DFT results

Compound & Symmetry & System & Functional & Remark & Volume [Å³/atom] & experiment \\
\hline
monoclinic Co$_{2}$Au$_{10}$InSn$_{3}$ & Cm, monoclinic & spins ferromagnetic & DFT-HSE06 & doubtful: it relaxed to a cell whose proportions differ from the given one's by over 8% & 18 & - \\
trigonal In$_{3}$AlNAs$_{3}$ & P3m1, trigonal & -1.2% biaxial strain in the (0001) plane & GFN1-xTB (tight binding) & - & 22 & - \\
monoclinic RhCu$_{11}$ & C2/m, monoclinic & - & r²SCAN+rVV10 & - & 12 & - \\
tetragonal CuY$_{2}$PSe$_{2}$ & I$\bar{4}$m2, tetragonal & - & DFT (LDA) & - & 26 & - \\
Co2AuCu2In & P3m1 & at 8 GPa & MACE-MPA-0 (machine-learned potential) & - & 13 & - \\
orthorhombic BaRu$_{2}$Ge$_{2}$ & Fddd, orthorhombic & at 4.5 GPa & SevenNet-l3i5 (machine-learned potential) & - & 21 & - \\
orthorhombic In$_{7}$N$_{2}$PAs$_{4}$ & Imm2, orthorhombic & at 4.5 GPa & DFT-r2SCAN & - & 23 & - \\
triclinic Ti$_{10}$ON & P$\bar{1}$, triclinic & +2% uniaxial strain along [001] & DFT-HSE06 & - & 15 & - \\
hexagonal MoCo$_{3}$B$_{2}$ & P6/mmm, hexagonal & - & DFT-HSE06 & doubtful: a missing or small moment may come from starting with too little spin, or none & 9 & - \\
monoclinic C$_{10}$H$_{8}$Br$_{2}$Fe & P2$_{1}$, monoclinic & at 3 GPa & PET-OMat-S+D3(BJ) (machine-learned potential) & - & 10 & C10H8Br2Fe (P21) at ambient pressure: volume 11.53 Å³/atom (100 K, diffraction) \\
trigonal Ga$_{4}$NP$_{3}$ & P3m1, trigonal & at 12 GPa & DFT-PBEsol & - & 16 & - \\
orthorhombic In$_{5}$AlAs$_{4}$Sb$_{2}$ & Pmm2, orthorhombic & - & MACE-MPA-0+D3(BJ) (machine-learned potential) & - & 30 & - \\
TaSiC2 & P3m1 & -1.6% biaxial strain in the (0001) plane & DFT-r2SCAN & - & 12 & - \\
Ta$_{2}$GaC MAX phase & - & +2% biaxial strain in the (0001) plane & GAM & - & 14 & - \\
tetragonal strontium nickel tungstate & - & - & DFT-r2SCAN & - & 12 & volume 12.22 Å³/atom (diffraction) \\
trigonal ScBN$_{2}$ & P3m1, trigonal & - & DFT-PBEsol & - & 10 & - \\